r²SCAN run on GaMn2Ni in #225 finished: ΔHf = -0.24 eV/atom
r²SCAN+rVV10 run on ScMg3TiSb4 in C2 finished: ΔHf = -0.60 eV/atom
r²SCAN run on Ga2MoSi in #82 finished: ΔHf = -0.16 eV/atom
r²SCAN+rVV10 run on BiFr3Pt2RbSb3 in #6 finished: ΔHf = -0.54 eV/atom
r²SCAN+rVV10 run on FeTe4 in #14 finished: ΔHf = -0.01 eV/atom
r²SCAN+U+rVV10 run on F8MoV in #14 finished: ΔHf = -2.84 eV/atom
r²SCAN run on HgNiO3 in R-3c finished: ΔHf = -0.47 eV/atom
r²SCAN+rVV10 run on As2Au5Ti2 in #63 finished: ΔHf = -0.44 eV/atom
r²SCAN run on O5SrTeTi in #123 finished: ΔHf = -2.40 eV/atom
r²SCAN+rVV10 run on Sn3O2 in Cmme finished: ΔHf = -1.00 eV/atom
r²SCAN run on OScZn in #166 finished: ΔHf = -2.07 eV/atom
r²SCAN+rVV10 run on GeLaP2 in #2 finished: ΔHf = -0.88 eV/atom
r²SCAN run on InO5TiY in #36 finished: ΔHf = -2.99 eV/atom
r²SCAN run on N4TiZr2 in #62 finished: ΔHf = -1.73 eV/atom
r²SCAN+rVV10 run on tetragonal silicon(IV) sulfide in #122 finished: ΔHf = -0.75 eV/atom [lab value: SiS2 (Ibam): formation enthalpy = -250 kJ/mol (298 K, thermochemical tables)]
r²SCAN run on As2BaO6 in #146 finished: ΔHf = -1.76 eV/atom
r²SCAN run on BIrMn in #6 finished: ΔHf = -0.38 eV/atom
r²SCAN+rVV10 run on BeGeW2Te6 in P312 finished: ΔHf = -0.12 eV/atom
r²SCAN+rVV10 run on RhS3V in #62 finished: ΔHf = -0.86 eV/atom
r²SCAN+rVV10 run on MgWMo2Se6 in P1 finished: ΔHf = -0.66 eV/atom
r²SCAN+rVV10 run on BiW in #51 finished: ΔHf = 0.07 eV/atom
r²SCAN+rVV10 run on Ga2GeSb in #8 finished: ΔHf = -0.06 eV/atom
r²SCAN+rVV10 run on Mg4STe3 in #25 finished: ΔHf = -1.15 eV/atom
r²SCAN+rVV10 run on antimony arsenide in #166 finished: ΔHf = 0.00 eV/atom